We ran PBE+U on the (010) surface of LiCo2GaO4 [C2/m] (5.7 Å film) and found that its calculated VBM–CBM gap is 0.00 eV.

When Fe on the Ni site (Fe_Ni) in CoNiSi4 [P4/mmm] (1 out of 4) is calculated with DFT-PBE, the substitution energy is 0.21 eV.

When the (010) surface of CGeSi4 [Imm2] (7.2 Å film) is calculated with DFT-PBEsol, the work function φ is 4.86 eV.

When the neutral W vacancy (V_W) in WMoP3As [Cm] (36-atom cell, chemical potentials of the pure elements) is calculated with PET-OMat-S (machine-learned potential), the formation energy is 1.89 eV.

When a free-standing 2D crystal of ordered InTe0.5S0.5 is calculated with PBE0@PBE, the calculated VBM–CBM gap is 2.74 eV.

We ran DFT-PBEsol on IrCoAl2(110) surface [Fm-3m] (16.5 Å thick film) and found that its surface energy per unit area is 2.17 J/m^2.

When AgInSe2(100) surface [P4/nmm] (7.8 Å thick film) is calculated with DFT-PBE, the ionization energy is 4.90 eV.

When VW2Si6(010) surface [Immm] (7.8 Å thick film) is calculated with DFT-PBEsol, the work function φ is 4.39 eV.

We ran DFT-PBE on neutral interstitial Zr (Zr_i) in fcc Zr (27-atom cell, chemical potentials of the pure elements) (remark: doubtful: it includes the strain energy of another functional's geometry) and found that its formation energy is 5.11 eV.

When B2 NiAl(110) surface [Pm-3m] (6.1 Å thick film) is calculated with DFT-PBE (remark: doubtful: it includes the strain energy of another functional's geometry), the surface energy per unit area is 1.54 J/m^2.

We ran LAK on Ta2WMoAl12 [Pmmm] (remark: doubtful) and found that its density of states within about 0.4 eV of the Fermi energy is 0.339 states/eV per atom.

We ran DFT-PBEsol on a free-standing 2D crystal of MoS2 and found that its E_vac − E_CBM is 4.16 eV.

We ran DFT-PBEsol on SrLa [P-6m2] and found that its atomic volume is 41.3 Å3/atom.

We ran PBE+D3(BJ) on In2GaP3(100) surface [Imm2] (4.0 Å thick film) and found that its E_vac − E_CBM is 3.41 eV.

We ran r²SCAN+D4 on trirutile MgSb2O6(100) surface (4.7 Å thick film) and found that its ionization energy is 8.42 eV.

We ran r²SCAN0 on Ga5NP3As(100) surface [Imm2] (5.6 Å thick film) and found that its E_vac − E_CBM is 4.48 eV.

When Cd2Zn3S3Te2(11-20) surface [R3m] (8.4 Å thick film) is calculated with DFT-PBE, the mean NN distance is 2.455 Å, the slab thickness d between the centres of the outermost atoms is 7.678 Å and the shortest interatomic distance d_min is 2.286 Å.

Experimentally, AlPO4 (P3121) has a volume of 12.89 Å³/atom (diffraction). When AlPO4 [P21] is calculated with DFT-PBE, the atomic volume is 16.2 Å3/atom.

When ordered PtGe0.5Si0.5(100) surface [Pmma] (7.4 Å thick film) is calculated with DFT-PBEsol (remark: doubtful), the work function φ is 5.00 eV.

When MgZnNi4O8 [I-4] is calculated with DFT (LDA) (remark: doubtful), the atomic volume is 9.5 Å3/atom.

When the neutral Hf vacancy (V_Hf) (next to 6 Te) in ordered HfSe0.5Te1.5 [P3m1] (24-atom cell, chemical potentials of the pure elements) is calculated with DFT (LDA) (remark: doubtful: it includes the strain energy of another functional's geometry), the formation energy is 3.46 eV.

We ran DFT-HSE06 on ordered Si0.5Ge0.25Sn0.25(11-20) surface [R3m] (8.2-Å-thick slab passivated with hydrogen) and found that its calculated lowest direct band-gap energy E_dir is 1.825 eV.

When SnBiSbTe4 [R3m] is calculated with r²SCAN+rVV10, the m_h* (harmonic average over directions) is 0.068 m₀.

When a sheet of 1T-PtSe2 [P-3m1] (5 layers) is calculated with PBE+D3(BJ), the energy of cleavage is 0.72 J/m^2.

We ran DFT-PBE on W2GeSiO8 [Pmmm] and found that its unit-cell edge length a is 2.783 Å, its unit-cell parameter b is 6.641 Å and its c lattice constant is 6.744 Å.

When ordered ZnS0.5Se0.5(11-20) surface [P3m1] (4.0 Å thick film) is calculated with DFT-PBE, the mean NN distance is 2.314 Å, the slab thickness d between the centres of the outermost atoms is 2.513 Å and the shortest interatomic distance d_min is 2.260 Å.

We ran PBE+D3 on a neutral As interstitial in InGa5As6 [Pmm2] (24-atom cell) and found that its calculated highest occupied to lowest unoccupied eigenvalue gap is 0.000 eV.

In the lab, Y2O3 (Ia-3) shows an electron affinity of 1.84 eV. We ran WC on Y2O3(0001) surface [R-3c] (7.5 Å thick film) and found that its E_vac − E_CBM is 0.83 eV.

When Na3Ag2F5(010) surface [Immm] (4.9 Å thick film) is calculated with HSE06@PBE, the calculated lowest direct band-gap energy E_dir is 3.664 eV.

When CoCu5(001) surface [P2/m] (18.5 Å thick film) is calculated with DFT-PBEsol, the surface energy per unit area is 1.70 J/m^2.

In the lab, GaP0.5As0.5 (alloy, F-43m) shows a band gap of 2.0 eV (300 K). We ran DFT-PBEsol on CuPt-ordered GaP0.5As0.5 [R3m] and found that its calculated VBM–CBM gap is 0.35 eV.

We ran DFT-PBEsol on a neutral In vacancy in Hf3InN4 [Pm-3m] (32-atom cell, from the pure elements) and found that its formation energy is -3.36 eV.